Simulation summary

compound; symmetry; system; theory; volume [Å³ per atom]; experiment
B1 Ga4 P4 Sb1; #160; at 3 GPa; LDA; 18.8; -
Cu7 Ir1; #123; -; r2SCAN; 11.9; -
Ba2AgAsO6; I4/m; -; HISS; 13.2; -
Al1 Pt1 Ti1; #194; -; EAM (force field); 16.5; -
VTiSn2C4; P3m1; -; PBEsol; 14.0; -
BaCaBiF; P4/nmm; -; PBEsol+D3; 28.6; -
Rb1 S2 Y1; #166; at 2 GPa; PET-OMAD-S (machine-learned potential); 25.3; Rb1 S2 Y1 (R-3m) at ambient pressure: volume 26.95 Å³/atom (302 K, diffraction)
Br1 Cl2 Rb1; #166; -; HSE06; 32.2; -
Ga2 S2 Te1; #9; [100] axis strained uniaxially by -3%; r2SCAN; 25.6; -
Cd6TeS5; Cm; -; PET-OMat-S+D3(BJ) (machine-learned potential); 26.0; -
Bi1 Br1 Ca4 Te2; #139; at 1.5 GPa; r²SCAN+D3(BJ)-ATM+SOC; 30.5; -
MgHg4Se4Te; I-4m2; -; PBEsol; 29.3; -
elpasolite K2LiScF6; #225; -; r2SCAN; 13.3; -
As3 I1 O4; #123; -; MACE-MPA-0 (machine-learned potential); 14.8; -
SnInPSe; P3m1; -; rev-vdW-DF2; 28.0; -
Ba4 Br1 H1 N2; #166; -; PBEsol; 25.6; -
Si3 Sn1; #115; [100] axis strained uniaxially by -1.5%; PET-MAD-S 1.6 (machine-learned potential); 23.3; -
VS; Pnma; -1% biaxial strain in the (001) plane; HSE06; 13.1; unstrained VS (Pnma): volume 14.11 Å³/atom (diffraction)
Al5 Mo3 Ni3 Ti1; #35; -; HISS; 13.4; -
Ga2 In3 P4 Sb1; #8; -; PBEsol; 24.8; -
Nb1 O4 Sc1; #12; (001) biaxial strain, ε = +0.8%; PBEsol; 13.7; -
As1 Te1 Y1; #129; at 4.5 GPa; rev-vdW-DF2; 23.4; -
O1 Te1 Zr1; #129; -; MN15; 19.8; -
F6 Mg2 Sr1; #162; -; PBEsol; 13.6; -